Formula, Symmetry, System, Method, Remark, Result, measured
Co3Al2Ge2, Immm, -0.5% biaxial strain in the (100) plane, AM05, -, computed electronic band gap 0.00 eV, -
rhombohedral CaS, R3m, -, r2SCAN, -, cell volume per atom 23.5 A^3/atom, CaS (Fm-3m): volume 23.03 Å³/atom (diffraction)
Ti2SiGe3, P3m1, on the lattice of Sn2SiGe3, r2SCAN, -, average nearest-neighbor distance 2.562 Å; ⟨d⟩ from the Ti site to its 4 NNs 2.586 Å, -
tetragonal LaNiGa5, P4/mmm, -, GAM, -, lowest optical phonon frequency at Γ (imaginary shown as negative) 90.92 cm^-1, -
K2AuH5, I4mm, -, PBEsol, without LO-TO splitting, ω_max(Γ) 2027 cm^-1, -
hexagonal La2O3, P-3m1, -, vdW-DF3-opt2, -, computed Eg (direct) 3.866 eV, "La2O3 (C-form, Ia-3): optical gap 5.6 eV (film, onset of strong absorption, UV absorption edge)"
tetragonal Ca2Au, I4/mmm, constrained to the Ca2Rh lattice, HSE06, -, average vF 5.902 10⁵ m/s, -
cubic Pb2FeWO6, Fm-3m, -, PET-OMat-S (machine-learned potential), without LO-TO splitting, ω_max(Γ) 831 cm^-1, -
SrSbBiO6, P312, -, PBEsol, -, cell volume per atom 15.2 A^3/atom, -
rhombohedral Fe2Ni2Al, R-3m, -, r2SCAN, -, net spin moment 1.32 μB per atom, -
β-Sn, I41/amd, -1.5% uniaxial strain along [110], r2SCAN, -, a-axis length 5.829 Å; unit-cell parameter c 3.226 Å; ρ_calc 7.194 g/cm^3; average nearest-neighbor distance 3.024 Å; minimum first-shell distance around Sn 3.024 Å; longest Sn bond length in the first coordination shell 3.226 Å, "unstrained Sn (white tin, I41/amd): density 7.29 g/cm³ (288 K); unstrained Sn (β, I41/amd): a = 5.83 Å"
triclinic Hf2Se4BrCl3, P1, -, PET-OMAD-S+D3(BJ) (machine-learned potential), -, cell volume per atom 23.4 A^3/atom, -
AuNa2Ag, I-4m2, -, PET-MAD-S 1.6 (machine-learned potential), -, cell volume per atom 20.1 A^3/atom, -
2H-MoTe2, -, [1-100] axis strained uniaxially by +1.5%, rev-vdW-DF2, -, a-axis length 3.586 Å; unit-cell parameter c 14.06 Å; ρ_calc 7.518 g/cm^3; average nearest-neighbor distance 2.739 Å; minimum first-shell distance around Te 2.739 Å; longest Te bond length in the first coordination shell 2.750 Å, "unstrained MoTe2 (hexagonal, P63/mmc): density 7.7 g/cm³ (298 K); unstrained MoTe2 (P63/mmc): a = 3.52, c = 13.91 Å (single crystal, 100 K, single-crystal X-ray diffraction)"
tetragonal NaGaS2, I4/mcm, -, MS1, -, conduction-band effective mass 0.27 m0, -
trigonal K2SnSTe2, P3m1, -, optB88-vdW, -, cell volume per atom 32.8 A^3/atom, -
tetragonal InGaAl2P4, P-42m, -, HSE06, -, computed electronic band gap 2.34 eV, -
rhombohedral CdCN2, R-3m, [11-20] axis strained uniaxially by -1.5%, PBEsol, -, cell volume per atom 12.9 A^3/atom, unstrained CdCN2 (R-3m): volume 13.10 Å³/atom (diffraction)
BaAg2AlS4, I222, -, r2SCAN+SOC, -, formation energy from the elements -1.13 eV per atom, -
YPd6Si, P4/mmm, -, r2SCAN, -, density of states within about 0.2 eV of the Fermi energy 0.347 states/eV per atom, -
cubic Na3TeF, Pm-3m, -, HSE12+SOC, without LO-TO splitting, ω_max(Γ) 231 cm^-1, -
orthorhombic In4AlP3Sb2, Imm2, -, r2SCAN, -, cell volume per atom 28.1 A^3/atom, -
cubic NiAlP, F-43m, -, LDA, -, formation energy from the elements -0.62 eV per atom, -
tetragonal ZrCl4, I-42m, -, HSE06+D3, -, computed Eg (direct) 5.965 eV, -
Ba2LuAsO6, Fm-3m, -, r2SCAN, -, lowest optical phonon frequency at Γ (imaginary shown as negative) 127.2 cm^-1; orientation-averaged phonon thermal conductivity at 300 K 8.750 W/m·K; average lattice thermal conductivity of the isotopically pure crystal at 300 K 8.780 W/m·K, -
Mo3SnS7Te, P3m1, -, rVV10, -, elastic stiffness coefficient c33 55.50 GPa; elastic stiffness coefficient c44 6.28 GPa; Poisson's ratio νH in the Hill approximation 0.297, -
trigonal PbGe2SSe2, P-3m1, -, PBEsol, -, cell volume per atom 22.7 A^3/atom, -
CoAsO4, C2/m, -, r2SCAN+D3(BJ), -, formation energy from the elements -1.28 eV per atom, -
cubic WN2, Fd-3m, +2.4% biaxial strain parallel to (001), HSE06, -, computed Eg (direct) 1.211 eV, -
hexagonal Hf4SbC2As, P-6m2, -, r2SCAN, -, phonon resistivity ρph perpendicular to c at T = 300 K 42.67 μΩ·cm; phonon-limited resistivity along the c axis at 300 K 215.2 μΩ·cm; EPC constant λ 0.863; electronic MFP λe (T = 300 K) 2.963 nm, -
Ag2ZnGeS4, I-42m, -, AM05, -, conduction-band effective mass 0.13 m0, -
tetragonal Sc2P, P4/nmm, -, PBEsol, -, density of states within about 0.2 eV of the Fermi energy 0.743 states/eV per atom; G_VRH 70.37 GPa; E_VRH 171.3 GPa; elastic stiffness coefficient c11 174.0 GPa; elastic stiffness coefficient c12 55.69 GPa; elastic stiffness coefficient c13 53.19 GPa, -